WC predicts that Sn2ZrTiO6 (space group P4/mmm, no. 123) has a lowest zone-centre optic mode frequency (negative when imaginary) of -209.6 cm⁻¹.
EAM (force field) gives Ti2Co3Al3 (space group P-4m2, no. 115) an elastic stiffness c44 of 66.43 GPa and a Voigt-Reuss-Hill Poisson ratio ν_VRH of 0.346.
LDA predicts that Hf3Nb2Se10 (space group I4/mmm, no. 139) (remark: doubtful: it includes the strain energy of another functional's geometry) has a formation energy from the elements of -0.71 eV per atom.
PBEsol predicts that CdHg4ZnTe6 (space group Cm, no. 8) has an average Te-site bond length (4 nearest neighbors) of 2.786 angstrom.
LDA predicts that Pt2Ge (space group P6_3/mmc, no. 194) (at 4.5 GPa) has an electronic density of states near the Fermi level (within about 0.2 eV) of 0.493 states/eV per atom.
r2SCAN predicts that B2 RuSi (remark: doubtful) has an electronic density of states near the Fermi level (within about 0.2 eV) of 0.102 states/eV per atom.
PET-OMat-S (machine-learned potential) predicts that CuInO2 (space group P4mm) has a V/N of 13.4 Å³ per atom. Experimentally, CuInO2 (R-3m) has a volume of 13.60 Å³/atom (diffraction).
EAM (force field) predicts that Au7Cu (space group C2/m, no. 12) has a modulus of rigidity (Hill average) of 12.23 GPa and an aggregate Young's modulus Y (VRH) of 35.87 GPa.
LDA gives CdHg3S3Se (space group Amm2) a compression modulus of 63 GPa.
MS2 predicts that Pd5NiTe6 (space group P-3m1, no. 164) (-2.25% uniaxial strain along [0001]) has an electronic density of states near the Fermi level (within about 0.4 eV) of 0.564 states/eV per atom.
rev-vdW-DF2 predicts that GeSi4C4Sn (space group P3m1, no. 156) (at 2 GPa) has an a-axis length of 3.080 angstrom, a length of lattice vector c of 15.91 angstrom, a ρ of 4.470 g/cc, an average distance from each atom to its closest neighbor of 1.979 angstrom, a minimum distance from Ge to its nearest neighbors of 2.491 angstrom and a longest Ge–neighbour distance in the first coordination sphere of 2.491 angstrom.
GFN1-xTB (tight binding) gives W3ReS4Se4 (space group P3m1) (-1% biaxial strain in the (0001) plane) an electronic density of states near the Fermi level (within about 0.4 eV) of 0.287 states/eV per atom.
PBE gives Ga4N (space group Pm-3m, no. 221) (on the lattice of Ni4N) an average distance from each atom to its closest neighbor of 2.020 angstrom and a mean distance between the Ga site and its first-shell neighbors of 2.380 angstrom.
WC predicts that CrFeAs2 (space group P-3m1, no. 164) (+0.5% biaxial strain in the (0001) plane) has an electronic density of states near the Fermi level (within about 0.2 eV) of 0.662 states/eV per atom, an average Fermi velocity of 3.359 10⁵ m/s, a spin polarization around the Fermi energy of 42.19 % and a largest local magnetic moment (spin contribution) of 2.477 μ_B.
PBE+D3(BJ) predicts that a sheet of BN has an average two-dimensional elastic modulus E_2D of 277.4 N/m.
r²SCAN+rVV10 predicts that CdPbO2 (space group P4/nmm, no. 129) has a V/N of 16.7 Å³ per atom.
MACE-MPA-0 (machine-learned potential) predicts that TiCrN2 (space group P2/m, no. 10) (+4.5% shear strain between [001] and [010]) has an elastic strain energy of 6.786 meV atom⁻¹ and a shear stress of 5.528 GPa.
LDA predicts that In2PSb (space group P3m1) (remark: without LO-TO splitting) has an ω_max(Γ) of 303 cm⁻¹.
GFN1-xTB (tight binding) predicts that a freestanding sheet of NbSe2 (+0.75% biaxial strain in its plane) (remark: without LO-TO splitting) has an ω_max(Γ) of 259 cm⁻¹.
PET-MAD-S 1.6 (machine-learned potential) predicts that LaB6 (space group Pm-3m, no. 221) (at 2.5 GPa) has a lowest zone-centre optic mode frequency (negative when imaginary) of 138.6 cm⁻¹.
r2SCAN gives HfZrS3O (space group Imma, no. 74) (Imm2 order with 36% unlike pairs) (remark: doubtful: it includes the strain energy of another functional's geometry) an energy per atom referenced to the Amm2 atomic arrangement of 28.26 meV atom⁻¹.
TPSS predicts that NbW3Si8 (space group Cmmm, no. 65) (remark: doubtful: the k-mesh, or the interpolation on it, may be too coarse) has an electronic density of states near the Fermi level (within about 0.4 eV) of 0.233 states/eV per atom.
LDA gives Na5InSe2S2 (space group P2_1, no. 4) (+1% uniaxial strain along [001]) a m_e* of 0.21 m₀.
PBE+D3(BJ) gives In3GaTe2S2 (space group P3m1, no. 156) (+0.75% biaxial strain in the (0001) plane) a reciprocal of the direction-averaged inverse hole effective mass of 0.198 m₀, an elastic strain energy of 0.719 meV atom⁻¹ and an average in-plane stress (tensile positive) of 0.542 GPa.